Computed values

tetragonal HfTi2N3 (I4/mmm) was studied in PBE, where its volume per atom equals 10.4 Å³/atom.

Within PBEsol, tetragonal ordered Sc0.6Ga0.4N (I4/mmm) is found to have a volume per atom of 10.6 Å³/atom.

hexagonal ScAu2 (P6/mmm) (under an applied pressure of 3 GPa) was studied in rSCAN, where its volume per atom equals 18.6 Å³/atom.

Within r2SCAN, monoclinic Zr3TiPt4Si4 (Pm) ((001) plane strained biaxially by +2%) is found to have a volume per atom of 16.4 Å³/atom.

Within PET-OMat-S (machine-learned potential), orthorhombic FeV4TaO12 (Cmmm) (remark: not the ground state) is found to have a volume per atom of 10.7 Å³/atom.

When KH2PO3S (Cm) is measured, the volume is 14.40 Å³/atom (293 K, diffraction). monoclinic KH2PO3S (Cm) was studied in LDA, where its volume per atom equals 13.2 Å³/atom.

trigonal Ga5Al5C6N2 (P3m1) was studied in PET-OMat-S (machine-learned potential), where its volume per atom equals 12.0 Å³/atom.

monoclinic Bi3SbSeTe5 (Cm) ((100) plane strained biaxially by -1%) was studied in PBE+D3, where its volume per atom equals 33.2 Å³/atom.

Within PBE, cubic Zr4CN3 (Pm-3m) ((001) plane strained biaxially by +2.4%) is found to have a volume per atom of 12.9 Å³/atom.

As measured, GaN (P63mc) has a volume of 11.52 Å³/atom (diffraction). wurtzite GaN (P63mc) was studied in PBEsol, where its volume per atom equals 11.4 Å³/atom.

hexagonal Ti2V2AlN3 (P6_3mc) (under an applied pressure of 4 GPa) was studied in GFN1-xTB (tight binding), where its volume per atom equals 9.2 Å³/atom.

As measured, AgO (I41/a) has a volume of 13.31 Å³/atom (diffraction). tetragonal AgO was studied in PBEsol, where its volume per atom equals 13.2 Å³/atom.

Within AM05, trigonal MnNbP2 (P-3m1) is found to have a volume per atom of 13.7 Å³/atom.

orthorhombic ordered W0.5Mo0.5N (Pmm2) (uniaxial [010] strain of +1.5%) was studied in r2SCAN, where its volume per atom equals 10.3 Å³/atom.

Within MACE-MPA-0 (machine-learned potential), rhombohedral La2NiZnO6 (R-3) is found to have a volume per atom of 12.0 Å³/atom.

trigonal ordered InSe0.75S0.25 (P3m1) was studied in LDA, where its volume per atom equals 27.6 Å³/atom.

In the lab, InN (P63mc) shows a volume of 15.39 Å³/atom (diffraction). Within GFN1-xTB (tight binding), wurtzite InN (P6_3mc) is found to have a volume per atom of 17.4 Å³/atom.

Within PBE, tetragonal ordered Hf0.25Ti0.75O2 (P-4m2) is found to have a volume per atom of 10.4 Å³/atom.

Experiment gives AlN (P63mc) a volume of 10.43 Å³/atom (diffraction). Within WC, AlN (F-43m) is found to have a volume per atom of 10.6 Å³/atom.

When ZrF4 (P42/m) is measured, the volume is 12.04 Å³/atom (293 K, diffraction). orthorhombic ZrF4 (Ccce) was studied in SevenNet-0+D3(BJ) (machine-learned potential), where its volume per atom equals 12.3 Å³/atom.

In experiments on unstrained GaAs (F-43m), the volume is 22.59 Å³/atom (diffraction). Within GFN1-xTB (tight binding), wurtzite GaAs (P63mc) (+2.4% biaxial strain in the (0001) plane) is found to have a volume per atom of 25.0 Å³/atom.

ZrV5CN5 (P3m1) (-1% biaxial strain in the (0001) plane) was studied in r2SCAN, where its volume per atom equals 9.0 Å³/atom.

Nb2MoGe2Si4 (Cm) was studied in PBEsol, where its volume per atom equals 14.8 Å³/atom.

When unstrained CuInO2 (R-3m) is measured, the volume is 13.60 Å³/atom (diffraction). Within PBEsol, delafossite CuInO2 ((11-20) plane strained biaxially by +0.8%) is found to have a volume per atom of 13.8 Å³/atom.

Within PBE, monoclinic CoPd (C2/m) ((100) plane strained biaxially by +0.5%) is found to have a volume per atom of 13.4 Å³/atom.

In experiments on unstrained CaCd2P2 (P-3m1), the volume is 22.28 Å³/atom (diffraction). Within PET-OMat-S (machine-learned potential), trigonal CaCd2P2 (P-3m1) ((0001) plane strained biaxially by -2%) is found to have a volume per atom of 22.2 Å³/atom.

Within LDA, monoclinic V3Mn3Sn2 (Pm) (remark: doubtful) is found to have a volume per atom of 13.7 Å³/atom.

Experiment gives Ru (P63/mmc) a volume of 13.55 Å³/atom (diffraction). hcp Ru (P6_3/mmc) was studied in GFN1-xTB (tight binding), where its volume per atom equals 14.1 Å³/atom.

rock-salt GeC (Fm-3m) was studied in SevenNet-0 (machine-learned potential), where its volume per atom equals 10.4 Å³/atom.

tetragonal Pb2HfNbO6 (P4/mmm) (P4/mmm atomic arrangement with 33% mixed pairs) was studied in PBEsol, where its volume per atom equals 13.6 Å³/atom.

RhCu2Al6 (C2/m) was studied in PET-OMat-S (machine-learned potential), where its volume per atom equals 16.6 Å³/atom.

Experiment gives V4Zn5 (I4/mmm) a volume of 14.22 Å³/atom (diffraction). Within MACE-MPA-0 (machine-learned potential), V4Zn5 (I4/mmm) is found to have a volume per atom of 13.9 Å³/atom.